First-principles data

BaC2 (P4/mmm) / DFT-r2SCAN / enthalpy of formation 0.08 eV/atom [measured: BaC2 (I4/mmm): formation enthalpy = -74.9 kJ/mol (298.15 K)]
ReOCl2 (Immm) / r²SCAN+rVV10 / enthalpy of formation -1.13 eV/atom
ZnCo$_2$Mn (Fm$\bar{3}$m, #225) / DFT-r2SCAN / enthalpy of formation 0.01 eV/atom
TaOsB (Pmma) / DFT-PBE / enthalpy of formation -0.54 eV/atom
TiCs$_2$S$_5$ (P2$_1$, #4) / r²SCAN+rVV10 / enthalpy of formation -1.17 eV/atom
PbRh (Pm$\bar{3}$m, #221) / DFT-r2SCAN / enthalpy of formation 0.09 eV/atom [measured: PbRh (P6/mmm): formation enthalpy = -33 kJ/mol (high-temperature direct synthesis calorimetry)]
Ra2GaSbO6 (Fm-3m) / DFT-r2SCAN / enthalpy of formation -2.29 eV/atom
AlRu$_2$Si (Fm$\bar{3}$m, #225) / DFT-PBE / enthalpy of formation -0.69 eV/atom
PdRe$_3$Ta$_{13}$Se$_2$ (I4mm, #107), without spin polarization / r²SCAN+rVV10 / enthalpy of formation -0.34 eV/atom
Zr2VOs3 (P63/mmc) / DFT-PBE / enthalpy of formation -0.45 eV/atom
CdP2O6 (I-42m) / DFT-PBE / enthalpy of formation -1.94 eV/atom
RbCrICl2 (P42/mcm) / r²SCAN+U / enthalpy of formation -1.45 eV/atom
BaZn(CO3)2 (R-3) / r²SCANh / enthalpy of formation -2.01 eV/atom
AlMn$_4$ (P2$_1$3, #198) / DFT-r2SCAN / enthalpy of formation -0.09 eV/atom
Hf$_2$BiRbO$_6$ (Amm2, #38) / HSEsol / enthalpy of formation -2.77 eV/atom
HfTiFe4 (F-43m) / DFT-r2SCAN / enthalpy of formation -0.24 eV/atom